DFT results

When Mo (Im-3m) is measured, the mean surface energy is 2.6 J/m². At the spline MEAM (force field) level, a (111)-oriented surface of Mo (10.0 Å slab) shows a surface energy per unit area of 3.22 J m⁻².
According to PBE0@PBE, a N dopant on an O site (next to 2 Ga) in InGaO₃ (space group No. 155) (substituted fraction x = 1/24) has a calculated E_gap (HOMO-LUMO) of 2.875 eV, a total spin moment m_s of the cell of 1 μ_B and a largest atomic spin magnetic moment of 0.267 μ_B.
At the r2SCAN level, a (11-20)-oriented surface of NbP (space group No. 187) (6.6 Å slab) shows a surface energy per unit area of 2.44 J m⁻².
According to PBE, a (11-20)-oriented surface of PdNiSi₄ (space group No. 166) (5.9 Å slab) has a work function Φ of 4.87 eV.
According to PBEsol, a (100)-oriented surface of TiVGe₂ (space group No. 44) (4.8 Å slab) has a calculated VBM–CBM gap of 0.00 eV.
According to PBEsol, Nb3CN2 (space group C2/m) has a lattice parameter along the a axis of 10.35 Å, a b lattice parameter of 3.109 Å, a c lattice constant of 8.823 Å, a ρ_calc of 8.238 g cm⁻³, an average nearest-neighbor distance ⟨d_NN⟩ of 2.177 Å and a ∠(a, c) of the conventional cell of 115.1 °.
In experiments on Al (Fm-3m), the work function is 4.41 eV. According to r2SCAN, a (0001)-oriented surface of dhcp Al (7.1 Å slab) (remark: doubtful) has a work function Φ of 3.79 eV.
According to PET-MAD-S 1.6 (machine-learned potential), TiPtSi₂ (space group No. 31) has a min. optical phonon freq. at Γ (imag. as negative) of 83.64 cm⁻¹.
According to rev-vdW-DF2, a 2D sheet of MnSnCl₆ (space group No. 146) (2 ML) has a cleavage energy of 0.19 J m⁻².
According to MACE-MPA-0 (machine-learned potential), BaSr₂O₃ (space group No. 164) has a formation enthalpy of -2.75 eV atom⁻¹.
According to PBEsol, the (110) surface of Heusler LiAg2Sn (space group Fm-3m) (9.3 Å film) has an average nearest-neighbor distance ⟨d_NN⟩ of 2.776 Å, a slab thickness d between the centres of the outermost atoms of 7.731 Å and a shortest interatomic distance d_min of 2.757 Å.
According to PET-OMAD-S (machine-learned potential), V₂N₃ (space group No. 164) has a volume of 8.2 Å^3/atom.
According to optB86b-vdW, WGeSi (space group No. 107) has a density of states N(E) averaged over approximately E_F ± 0.2 eV of 0.168 states/eV per atom and an average Fermi velocity of 4.789 10⁵ m/s.
At the MACE-MPA-0 (machine-learned potential) level, a (001)-oriented surface of YbTe (space group No. 225) (12.5 Å slab) shows a surface energy per unit area of 0.41 J m⁻².
According to WC, a (100) film of Zr3Si2 (about 11 Å thick, with As for the outermost Si) has a density of states N(E) averaged over approximately E_F ± 0.2 eV of 1.002 states/eV per atom.
According to r2SCAN, a (111)-oriented surface of antifluorite K₂S (12.7 Å slab) has a CBM depth below vacuum of 0.78 eV.
In the lab, Ag2Se (P212121) shows a volume of 19.86 Å³/atom (290 K, diffraction). At the LDA level, Ag₂Se (space group No. 225) shows a volume of 20.0 Å^3/atom.
At the PET-OMat-S+D3(BJ) (machine-learned potential) level, a 2D sheet of Hf₃TiS₈ (space group No. 10) (1L) shows a cleavage energy of 0.42 J m⁻².
According to PBE+D3(BJ), a 2D sheet of In₄Te₂SeS has a CBM depth below vacuum of 4.40 eV.
According to r²SCAN+D3(BJ), a neutral Te-on-Se antisite defect (site 4 of 4) in Pt₃TeSSe₄ (space group No. 8) (27-atom simulation cell, with respect to the elemental phases) has a formation energy E_f of 0.28 eV.
According to revPBE, a 2D sheet of Ge₄TeSe₃ has a CBM depth below vacuum of 3.25 eV.
Measurements on bulk AlP (phase not stated) find a smallest direct gap of 3.62 eV (77 K). According to HSE06, a (11-20)-oriented surface of wurtzite AlP (space group No. 186) (3.9 Å slab) has a calculated minimum direct energy gap of 3.221 eV.
When Ni2Al3 (P-3m1) is measured, the formation enthalpy is -67.5 kcal/mol, or -0.585 eV/atom (298 K). According to PET-OMat-S (machine-learned potential), δ-Ni2Al3 (space group P-3m1) has a formation enthalpy of -0.61 eV atom⁻¹.
According to PET-MAD-S 1.6 (machine-learned potential), RhCuAl4 (space group I422) has a K_0 of 112 GPa.
According to rev-vdW-DF2, a Pb dopant on an In site in InGaS₂ (space group No. 160) (substituted fraction x = 1/7) has a calculated maximum bandgap in the neighbourhood of the Fermi energy of 0.385 eV and a calculated E_gap (HOMO-LUMO) of 0.000 eV.
At the EAM (force field) level, a (100)-oriented surface of Fe₃PtNi₂ (space group No. 12) (11.5 Å slab) shows a surface energy per unit area of 2.14 J m⁻².
According to vdW-DF-cx, a (110)-oriented surface of zinc-blende SnGe (H-terminated 4.3 Å slab) has an ionization potential (IP) of 4.95 eV.
At the r2SCAN level, a (001)-oriented surface of Sr₂CuO₃ (space group No. 71) (19.1 Å slab) (remark: doubtful: it includes the strain energy of another functional's geometry) shows a surface energy per unit area of 0.73 J m⁻².
When Pt3Fe (Pm-3m) is measured, the ordered moment is 3.3 μB (for Fe). According to PBE, Pt₃Fe (space group No. 123) has a density of states N(E) averaged over approximately E_F ± 0.4 eV of 0.949 states/eV per atom and a largest atomic spin magnetic moment of 3.350 μ_B.
According to PBEsol, an Al dopant on a Ge site in HfGeO₄ (space group No. 88) (substituted fraction x = 1/4) has a total spin moment m_s of the cell of 1 μ_B and a largest atomic spin magnetic moment of 0.100 μ_B.
According to PBEsol+D3, a 2D sheet of β-InSe (1L) has a hole conductivity effective mass (directional harmonic mean) of 4.499 m₀.
At the PBE+D3(BJ) level, a 2D sheet of SnSSe (space group No. 8) (2 ML) shows a cleavage energy of 0.37 J m⁻².